DFT results

DD-r2SCANH gives a Ge substitutional on S in beta-CuCNS (No. 186) (site fraction 1/8) a computed maximum gap around the Fermi energy of 1.455 eV and a computed E_LUMO − E_HOMO of 0.000 eV. Measurements on undoped CuCNS (P63mc) find a band gap of 3.6 eV.

HISS predicts that KGaPH (No. 156) (remark: doubtful: differences from other cells or methods may come from unequal k-meshes, smearings or other settings) has a computed maximum gap around the Fermi energy of 3.329 eV and a computed E_LUMO − E_HOMO of 3.329 eV.

DFT (r2SCAN) gives a neutral Zn vacancy (site 1 of 4) in CdZn4SeTe4 (Cm) (30-atom cell) a computed maximum gap around the Fermi energy of 0.985 eV and a computed E_LUMO − E_HOMO of 0.000 eV.

DFT (r2SCAN) predicts that an Ag substitutional on Hf in tetragonal perovskite SrHfO₃ (site fraction 1/6) (remark: doubtful: the moment doesn't fit the electron count, so bands are partly filled on this k-mesh) has a computed maximum gap around the Fermi energy of 3.119 eV and a computed E_LUMO − E_HOMO of 0.000 eV. Experimentally, undoped SrHfO3 (cubic perovskite, Pm-3m) has a band gap of 6.1 eV.

HISS gives wolframite-type ScNbO₄ a computed maximum gap around the Fermi energy of 6.054 eV and a computed E_LUMO − E_HOMO of 6.054 eV. Experiment gives ScNbO4 (P2/c) a band gap of 4.8 eV (monoclinic wolframite-type, powder, UV-vis diffuse reflectance).

DFT-PBEsol predicts that a Sr substitutional on Sc (site 1 of 2) in YSc₄AlN₆ (No. 12) (site fraction 1/16) has a computed maximum gap around the Fermi energy of 0.315 eV and a computed E_LUMO − E_HOMO of 0.000 eV.

r2SCAN0 gives K3AuSe2 (R-3c) a computed maximum gap around the Fermi energy of 3.956 eV and a computed E_LUMO − E_HOMO of 3.956 eV.

DD-r2SCANH gives a Cu substitutional on Mg in MgIn₂GeN₄ (No. 121) (site fraction 1/5) a computed maximum gap around the Fermi energy of 2.118 eV, a computed E_LUMO − E_HOMO of 2.118 eV, a net spin magnetisation per cell of 1 μB and a largest on-site spin moment of 0.654 μB.